DFT results

With r2SCAN+rVV10+SOC, we obtain for OsSi4P4 [P1] (-3% uniaxial strain along [010]) a computed band gap of 1.36 eV.

With TM, we obtain for Co5Pt [Cmmm] a computed band gap of 0.00 eV.

With HISS, we obtain for delafossite CuGaO2 [R-3m] (+0.8% uniaxial strain along [0001]) a computed band gap of 3.33 eV. As measured, unstrained CuGaO2 (R-3m) has a band gap of 2.55 eV (powder, optical absorption).

With HSE12s, we obtain for Ta2NbSn3Se6 [P-62m, no. 189] a computed band gap of 0.00 eV.

Calculations on KMgP [P4/nmm] with HSE yield a computed band gap of 2.54 eV.

With SOGGA, we obtain for ScHfAg4 [P4/mmm, no. 123] a computed band gap of 0.00 eV.

With DD-r2SCANH, we obtain for GaAl4N5 [I4/m, no. 87] a computed band gap of 5.45 eV.

With PBEsol+DMFT, we obtain for manganese aluminum [Pm-3m, no. 221] (ε_biax = -1.6% in the (110) plane) a computed band gap of 0.00 eV.

With HSE, we obtain for gallium arsenide (+3.6% uniaxial strain parallel to [111]) a computed band gap of 1.02 eV. Experimentally, unstrained GaAs (F-43m) has a band gap of 1.43 eV (bulk).

With mTASK, we obtain for barium orthogermanate [I4/mmm, no. 139] a computed band gap of 4.20 eV.

Calculations on Ca2Si3 [Immm, no. 71] with HISS yield a computed band gap of 0.00 eV.

With GGA-PBEsol, we obtain for Ga5P2Sb3 [Imm2] (remark: doubtful: the gap is so narrow that the bands may be crossed or inverted) a computed band gap of 0.09 eV. In the lab, GaP0.40Sb0.60 (alloy, zinc blende, F-43m) shows a band gap of 1.04 eV (film, 300 K, spectroscopic ellipsometry).

Calculations on InGaAlN3 [Cm, no. 8] (ε_biax = +1.6% in the (010) plane) with HSE yield a computed band gap of 2.18 eV.

With HSE06@PBE, we obtain for GaAl2P3 [P3m1] (+2% uniaxial strain along [0001]) a computed band gap of 2.19 eV.

With HSE, we obtain for Sn5Ge2Si3 [Imm2, no. 44] (-2.4% (100) biaxial strain, out-of-plane dimension fixed) a computed band gap of 0.00 eV.

Calculations on ZrTiF4 [Pm, no. 6] with HSE06+D3 yield a computed band gap of 2.14 eV.

With TASK, we obtain for C54-titanium disilicide (ε_biax = +1% in the (010) plane) a computed band gap of 0.00 eV. As measured, unstrained TiSi2 (face-centred orthorhombic, Fddd) has a band gap of 0 eV (a metal, no gap).

Calculations on Cu2CdGeS2Te2 [Fmm2, no. 42] with HSE yield a computed band gap of 0.76 eV.

With HISS+SOC, we obtain for Au3Cu5 [Cmmm, no. 65] (ε_biax = -2.4% in the (001) plane) a computed band gap of 0.00 eV.

Calculations on silver hexafluorotantalate [P4_2/mcm, no. 132] with r²SCAN yield a computed band gap of 3.96 eV.

With HSE, we obtain for WTi3C4 [Pmm2, no. 25] a computed band gap of 0.00 eV.

With rev-vdW-DF2, we obtain for In2SnTeO8 [Cmmm, no. 65] (external pressure of 2 GPa) a computed band gap of 0.49 eV.

With TASK, we obtain for Ga3Al2N4P [Cm, no. 8] (+2% (010) biaxial strain, out-of-plane dimension fixed) a computed band gap of 1.04 eV.

With GGA-PBEsol, we obtain for wurtzite aluminum phosphide (+1.6% (0001) biaxial strain, out-of-plane dimension fixed) a computed band gap of 1.80 eV. In experiments on unstrained AlP (F-43m), the band gap is 2.45 eV (300 K).

Calculations on In2AlN3 [P-3m1, no. 164] (ε_biax = -0.8% in the (0001) plane) with HSE yield a computed band gap of 2.35 eV.

Calculations on AlPN2 [P-4m2] with TPSS yield a computed band gap of 0.00 eV.

Calculations on cubic dititanium carbide with GGA-PBEsol yield a computed band gap of 0.00 eV.

Calculations on InAl3Sb4 [P-43m, no. 215] (external pressure of 1 GPa) with HSE yield a computed band gap of 1.51 eV.

Calculations on Li2MgCd [Fm-3m] (on the lattice of Li2MgIn) with HSE yield a computed band gap of 0.00 eV.

With TPSSh, we obtain for Sc2InAlN4 [P4mm] (+2.25% biaxial strain in the (001) plane, other dimensions held) a computed band gap of 1.10 eV.

With GW (G0W0@HSE06), we obtain for InAl3AsSb3 [Cm, no. 8] (external pressure of 3 GPa) a computed band gap of 1.33 eV.

With HSE, we obtain for MgZn3Te4 [R3m] a computed band gap of 2.23 eV. Experimentally, MgZn3Te4 (alloy, F-43m) has a band gap of 2.4 eV (UV-vis-NIR transmittance).